[DFT (PBE)] Bi2Al4O9 [Pbam], neutral missing O atom (site 2 of 4), simulation box of 30 atoms: avg. 1NN radial relaxation around the defect (+ outward, − inward) = -0.049 angstrom, maximum change in position of a host atom = 0.178 angstrom
[r²SCAN+D3(BJ)-ATM] NbMo3Te8 [Pm] (remark: doubtful: it includes the strain energy of another functional's geometry): ΔEf = -0.34 eV/atom
[DFT (PBE)] ordered TiSi0.5Ge1.5 [C2]: shortest interatomic distance d_min = 2.614 angstrom
[DFT-LDA] Al5PAs4 [I-4], neutral Al vacancy (next to 4 As), 30-atom cell, from the pure elements (remark: doubtful: it includes the strain energy of another functional's geometry): ΔEf = 4.64 eV
[DFT (PBE)] C49 TiSi2(001) surface, 8.9 Å thick layer: vacuum work function = 4.50 eV [expt.: TiSi2 (Fddd): work function 4.1 eV]
[DFT (PBE)] Ba2SnO4 [I4/mmm], Ga substituting for Sn, 1 in 5: ΔE_sub = 1.56 eV
[revPBE] KFe2As2 [I4/mmm], (101) surface, 7.1 Å film (remark: doubtful: it includes the strain energy of another functional's geometry): surface energy γ = 0.69 J/m2
[DFT-LDA] NbW2CN2(11-20) surface [P-6m2], 7.2 Å thick layer: surface energy γ = 3.44 J/m2
[r²SCAN+D3(BJ)] orthorhombic PbO, sheet, 1 monolayer: ionization potential = 5.00 eV
[PET-OMAD-S (machine-learned potential)] Ge3Si5 [Pm], Al substituting for Si (site 5 of 5), 1 in 20: ΔE_sub = 0.41 eV
[r2SCAN meta-GGA] hexagonal close-packed Os: volume per atom = 14.0 Å³ per atom [expt.: volume 13.98 Å³/atom (diffraction)]
[DFT-LDA] rock salt PbTe(001) surface [Fm-3m], 9.8 Å thick layer: theoretical band-gap energy = 0.81 eV [expt.: bulk PbTe (rock-salt, Fm-3m): band gap 0.3 eV]